Computed values

At the optB86b-vdW level, ReIr3 (space group P63/mmc) shows a formation energy of -0.13 eV/atom.
According to GGA-PBEsol, trigonal TiSn$_3$C$_4$ (space group P3m1, no. 156) has a bulk modulus B of 143 GPa.
According to LDA, α-quartz silica (space group P3$_2$21, no. 154) (remark: without LO-TO splitting) has a highest phonon wavenumber at q = 0 (without LO–TO splitting) of 1147 cm-1. In experiments on it, the highest zone-centre phonon is 1157 cm⁻¹ (1.5 K, infrared reflectivity fit).
According to HSE06, tetragonal Ag$_2$CdSiSe$_4$ (space group I$\bar{4}$2m, no. 121) (under uniaxial strain of +0.5% in the [001] direction) has a mean transverse strain ε$_{trans}$ of -0.192 %.
At the r²SCAN level, Ba2AgP (space group R3m) shows a calculated direct gap E$_g$,dir of 1.173 eV.
According to r²SCAN, tetragonal Au$_5$Ag (space group P4/mmm, no. 123) has a ρλ figure of merit for c-axis transport of 10.54 10⁻¹⁶ Ω m².
At the HSE06 level, RhNaRb2F6 (space group Fm-3m, no. 225) shows a calculated direct gap E$_g$,dir of 4.522 eV.
At the vdW-DF2 level, rhombohedral ZnGa$_4$P$_4$S (space group R3m, no. 160) ((11$\bar{2}$0) biaxial strain, ε = +1.5%) shows a calculated direct gap E$_g$,dir of 0.518 eV.
At the MACE-MPA-0 (machine-learned potential) level, Cd2Sn4Se5Te (space group P3m1) shows a cell volume per atom of 27.2 Å³/atom.
According to PET-OMAD-S (machine-learned potential), hexagonal Mo$_2$GaC (space group P$\bar{6}$m2, no. 187) has a lowest ω$_{opt}$(Γ) (< 0 if imaginary) of 107.8 cm-1.
At the LDA+SOC level, trigonal Zn$_2$Hg$_2$SSe$_3$ (space group P3m1, no. 156) shows a cell volume per atom of 23.7 Å³/atom.
At the GGA-PBEsol level, orthorhombic LaYIn$_2$S$_6$ (space group Pmn2$_1$, no. 31) shows a directionally averaged hole effective mass (harmonic mean) of 0.544 m₀ and a highest Γ-point phonon frequency of the simulation cell of 319.5 cm-1.